First-principles data

We ran PBE on ordered Sn0.5Si4.5C (No. 143) (+1% biaxial strain parallel to (0001)) and found that its strain along the (0001) plane normal is -0.337 %. We ran PBEsol on ordered Sn0.25Si0.75O2 (No. 5) (under uniaxial strain of -1.5% in the [010] direction) and found that its maximum first-shell bond length around oxygen is 1.636 Å and its mean lateral strain ε_lat is 0.008 %. When TaNiAl2 (No. 139) (at 6 gigapascals) is calculated with optB88-vdW, the density of states N(E) averaged over approximately EF ± 0.2 eV is 0.809 states/eV per atom and the ⟨vF⟩ is 2.697 10⁵ m/s. When Ca4SnPbO8 (No. 10) (-2% biaxial strain parallel to (100)) is calculated with PBE (remark: doubtful), the harmonic mean of the directional hole effective masses is 2.237 m_e. When YInN2 (No. 123) is calculated with PBEsol, the mass per unit volume is 7.088 g/cm3 and the mean distance to the closest neighbouring atom is 2.385 Å. When Ir2PtCoSi4 (No. 6) is calculated with vdW-DF-C09, the formation energy from the elements is -0.6 eV/atom. We ran PBEsol on TiTaC2 (No. 166) (-1.5% biaxial strain parallel to (0001)) and found that its strain along the (0001) plane normal is 0.957 %. We ran PET-OMat-S (machine-learned potential) on La3AlB (No. 221) and found that its Voigt–Reuss–Hill shear modulus is 16.51 GPa, its aggregate Young's modulus Y (VRH) is 44.15 GPa, its elastic stiffness constant C11 is 65.90 GPa, its elastic stiffness constant C12 is 34.63 GPa and its elastic stiffness constant C44 is 17.13 GPa. When ordered Ta0.4Nb0.6N (No. 166) is calculated with r²SCAN, the density of states N(E) averaged over approximately EF ± 0.2 eV is 0.454 states/eV per atom. We ran PET-OMat-S (machine-learned potential) on FeAu7 (No. 225) (remark: not the ground state) and found that its volume is 17 A^3/atom. We ran PBEsol on Ag3Co3Sn2 (No. 6) and found that its formation energy from the elements is 0.2 eV/atom. When W4Se5Te3 (Cm) (-0.8% biaxial strain in the (100) plane) is calculated with PBE+D3(BJ), the volume is 21 A^3/atom. We ran PBEsol on a sheet of GaSe (+0.8% biaxial strain in its plane) and found that its mean distance to the closest neighbouring atom is 2.460 Å, its thickness t measured between outermost atomic centres is 4.782 Å, its minimum distance from Se to its nearest neighbors is 2.477 Å and its maximum first-shell bond length around selenium is 2.477 Å. We ran PBE on CoAu2Cu3 (No. 10) (+0.5% biaxial strain parallel to (001)) and found that its total magnetic moment per atom is 0.3 μB per atom. We ran HSE06@PBE on InBAlAs3 (No. 8) and found that its calculated minimum direct band gap is 1.176 eV. When rocksalt ScN is calculated with PET-OMAD-S (machine-learned potential) (remark: without LO-TO splitting), the maximum zone-center phonon frequency (no LO-TO splitting) is 340 cm-1. Experiment gives ScN (Fm-3m) a highest zone-centre phonon of 340.7 cm⁻¹ (film, spectroscopic ellipsometry).